PBEsol gives monoclinic Cd₂O₃Zn (Cc, #9) a cell length a of 5.950 Å, a length of lattice vector b of 10.43 Å, a unit-cell parameter c of 5.903 Å, a crystallographic density Dx of 6.467 g/cc, a mean nearest-neighbour (NN) spacing of 2.039 Å and a lattice angle β of the conventional cell of 108.5 deg. r2SCAN gives orthorhombic aluminum orthoniobate (Pnc2, #30) a cell length a of 4.820 Å, a length of lattice vector b of 4.601 Å, a unit-cell parameter c of 5.459 Å, a crystallographic density Dx of 5.044 g/cc and a mean nearest-neighbour (NN) spacing of 1.882 Å. PBEsol predicts that tetragonal NbRu₆Si₄W (I4/mmm, #139) (uniaxial [001] strain of -1%) has a cell length a of 4.090 Å, a unit-cell parameter c of 18.79 Å, a crystallographic density Dx of 10.52 g/cc, a mean nearest-neighbour (NN) spacing of 2.518 Å, a min. Nb–1NN distance of 2.751 Å and a distance from Nb to its farthest first-shell neighbor of 3.199 Å. r2SCAN predicts that orthorhombic Ru₃Sc₂Sn (Cmmm, #65) has a cell length a of 4.452 Å, a length of lattice vector b of 13.52 Å, a unit-cell parameter c of 3.243 Å, a crystallographic density Dx of 8.710 g/cc and a mean nearest-neighbour (NN) spacing of 2.754 Å. r2SCAN gives orthorhombic Al₃AsNP (Imm2, #44) (uniaxial [010] strain of -0.5%) a cell length a of 3.676 Å, a length of lattice vector b of 3.661 Å, a unit-cell parameter c of 15.19 Å, a crystallographic density Dx of 3.263 g/cc, a mean nearest-neighbour (NN) spacing of 2.182 Å and a min. N–1NN distance of 2.024 Å. r2SCAN predicts that Nb3W2Mo (P2/m) has a cell length a of 2.798 Å, a length of lattice vector b of 4.555 Å, a unit-cell parameter c of 7.893 Å, a crystallographic density Dx of 12.25 g/cc, a mean nearest-neighbour (NN) spacing of 2.721 Å and a lattice angle β of the conventional cell of 90.19 deg. r2SCAN predicts that rhombohedral HgMg₂O₅Zn₂ (R3m, #160) (3 GPa) has a cell length a of 3.238 Å, a unit-cell parameter c of 41.19 Å, a crystallographic density Dx of 6.129 g/cc, a mean nearest-neighbour (NN) spacing of 1.969 Å, a min. O–1NN distance of 1.915 Å and a distance from O to its farthest first-shell neighbor of 2.215 Å. When unstrained OTi6 (P-31m) is measured, a = 5.13, c = 4.74 Å (diffraction). r2SCAN gives trigonal OTi₆ (P-31m, #162) (-2% isotropic strain within the (11-20) plane) a cell length a of 5.050 Å, a unit-cell parameter c of 4.631 Å, a crystallographic density Dx of 4.835 g/cc, a mean nearest-neighbour (NN) spacing of 2.071 Å, a min. Ti–1NN distance of 2.060 Å and a distance from Ti to its farthest first-shell neighbor of 2.098 Å.